crystal; symmetry; case; measured; method; remark; result
BaSrBiAt; R3m; Ca substitutional on Sr, 1 out of 7; -; HSE06; -; "theoretical largest energy gap near the Fermi level 1.406 eV; theoretical energy gap between occupied and unoccupied states 1.406 eV"
Ca₂Mg₂CuP₃; P6₃/mmc; neutral Ca on the Mg site, 48-site supercell; -; HSE06; doubtful; theoretical largest energy gap near the Fermi level 1.169 eV
Pb₇Bi₄Se₁₃; P1̄; neutral Se monovacancy (site 7 of 7), 48-site supercell; undoped Pb7Bi4Se13 (monoclinic, C2/m): band gap 0.29 eV; HSE06; -; "theoretical largest energy gap near the Fermi level 0.579 eV; theoretical energy gap between occupied and unoccupied states 0.579 eV"
wurtzstannite Cu₂HgGeS₄; -; Cd substitutional on Hg, 1 out of 4; undoped Cu2HgGeS4 (high-temperature orthorhombic, Pmn21): band gap 1.6 eV; HISS; -; "theoretical largest energy gap near the Fermi level 1.947 eV; theoretical energy gap between occupied and unoccupied states 1.947 eV"
YAB (YAl3B4O12); R32; In substituting for B (site 1 of 2), 1 in 8; undoped YAl3B4O12 (R32): optical gap 7.5 eV (ultraviolet transmission cutoff); mBJ; -; "theoretical largest energy gap near the Fermi level 5.738 eV; theoretical energy gap between occupied and unoccupied states 5.738 eV"
MnCrF₅; C2/c; -; -; HLE17; -; "theoretical largest energy gap near the Fermi level 1.529 eV; theoretical energy gap between occupied and unoccupied states 1.529 eV"
RbCdZrF₇; Cmcm; K substitutional on Rb, 1 out of 4; -; HSE06; -; "theoretical largest energy gap near the Fermi level 7.442 eV; theoretical energy gap between occupied and unoccupied states 7.442 eV"
Cu₂ZnSnSSe₃; P1; Pb substitutional on Sn, 1 out of 4; Cu2ZnSn(S0.25Se0.75)4 (alloy, kesterite, I-4): optical gap 1.1 eV (film, solar cell absorber, S/(S+Se) ratio by EDS, external quantum efficiency); r2SCAN; -; "theoretical largest energy gap near the Fermi level 0.427 eV; theoretical energy gap between occupied and unoccupied states 0.018 eV"
chalcopyrite CuAlS₂; -; Bi substitutional on Cu, 1 out of 8; undoped CuAlS2 (I-42d): band gap 3.49 eV (300 K, optical); r2SCAN; -; "theoretical largest energy gap near the Fermi level 0.922 eV; theoretical energy gap between occupied and unoccupied states 0.922 eV"
In3Al3P4As2; P3m1; -; -; DD-RSH-CAM; -; "theoretical largest energy gap near the Fermi level 1.791 eV; theoretical energy gap between occupied and unoccupied states 1.791 eV"
Fr₂AgInCl₆; Fm3̄m; Mg substitutional on In, 1 out of 4; -; PBEsol; doubtful: the moment doesn't fit the electron count, so bands are partly filled on this k-mesh; "theoretical largest energy gap near the Fermi level 1.226 eV; theoretical energy gap between occupied and unoccupied states 0.000 eV"
Al₂NP; Cm; Ge substitutional on P (site 1 of 2), 1 out of 8; -; B3PW91; doubtful: a missing or small moment may come from starting with too little spin, or none; "theoretical largest energy gap near the Fermi level 0.810 eV; total magnetic moment per cell 0.000 μ_B; maximum spin magnetic moment on a single atom 0.000 μ_B"